First-principles data

| Crystal | Space group | System | experiment | Method | Remark | Calculated E_g^dir [eV] |
|---|---|---|---|---|---|---|
| MoSn2 | P6222 | - | - | HSE | doubtful: the step to a band edge, which was taken from another method's bands, may not hold here | 0.893 |
| BC2N | Pmm2 | - | - | GW (G0W0@PBE) | - | 3.247 |
| calcium chloride (CaCl2) | No. 58 | at the lattice parameters of CaBr2 | unstrained CaCl2 (Pnnm): band gap 10.5 eV (single crystal, XPS and quantum yield) | GW (G0W0@PBE) | - | 7.784 |
| GeTe | - | sheet, -0.5% biaxial strain in its plane | - | HSE03 | - | 0.834 |
| KLiNb2O6 | C2 | - | - | HSE06@PBE | - | 5.687 |
| cubic SrHfO3 | Pm-3m | - | SrHfO3 (Pnma): band gap 6.1 eV (film, spectroscopic ellipsometry) | GGA-PBE | - | 4.065 |
| Br2Li4SrTe2 | No. 123 | - | - | PBE+D3(BJ) | - | 2.400 |
| Mg4O7Zn3 | No. 160 | - | - | SCAN | - | 2.965 |